| Formula | Symmetry | Case | measured | Theory | E_f [eV per atom] |
|---|---|---|---|---|---|
| Bi2Sn2MgY2Li | No. 115 | - | - | r2SCAN meta-GGA | -0.66 |
| GaBe8Co | No. 166 | - | - | r2SCAN meta-GGA | 0.02 |
| Zn3As2 | No. 15 | - | Zn3As2 (phase not stated): formation enthalpy -133.9 kJ/mol, or -0.2776 eV/atom (298 K) | r2SCAN meta-GGA | -0.18 |
| InLa2N3 | No. 62 | - | - | r2SCAN meta-GGA | -1.06 |
| BaTl2O4 | No. 11 | - | - | r2SCANh | -1.39 |
| Lu2Mg3Ti2GeO12 | I41/acd | - | - | r2SCAN meta-GGA | -3.14 |
| SnTiGe2Se6 | No. 146 | - | - | optB88-vdW | -0.53 |
| MoO3 | Ama2 | - | MoO3 (Pnma): formation enthalpy -745.3 kJ/mol (298 K, Kubaschewski thermochemical tables) | r2SCAN+U | -1.86 |
| SnZn2S2Cl4 | No. 115 | - | - | r2SCAN+rVV10 | -1.08 |
| CuGaTeSe | Pmm2 | - | - | r2SCAN meta-GGA | -0.43 |
| Ga2Ni2CoGe | No. 63 | - | - | r2SCAN meta-GGA | -0.29 |
| Pt9Rb10S14 | No. 194 | - | - | r2SCAN meta-GGA | -0.91 |
| VMnF4 | No. 10 | - | - | r2SCAN+U | -2.95 |
| zinc-blende LiF | - | - | LiF (Fm-3m): formation enthalpy -144.7 kcal/mol (298 K) | r2SCAN+rVV10 | -3.15 |
| Mg3TeSe2 | No. 194 | - | - | r2SCAN+rVV10 | -1.29 |
| AlCo2Ge2 | No. 129 | - | - | r2SCAN+rVV10 | -0.10 |
| Sc2PdNa6O7 | No. 2 | - | - | r2SCAN+rVV10 | -2.19 |
| Y6Al2N | Fm-3m | - | - | r2SCAN meta-GGA | -0.62 |
| Zn2Mo | No. 194 | - | - | DFT (PBEsol) | -0.01 |
| Ba3RbO2 | No. 59 | - | - | r2SCAN meta-GGA | -1.77 |
| W3V2O14 | No. 59 | - | - | r2SCAN+U | -2.21 |
| SnGa2MgN4 | No. 31 | - | - | r2SCAN meta-GGA | -0.56 |
| Al4YNaSi4 | No. 123 | no spin | - | r2SCAN meta-GGA | -0.15 |
| anatase-type ZrO2 | No. 141 | - | ZrO2 (phase not stated): formation enthalpy -260 kcal/mol, or -3.76 eV/atom | r2SCAN meta-GGA | -3.69 |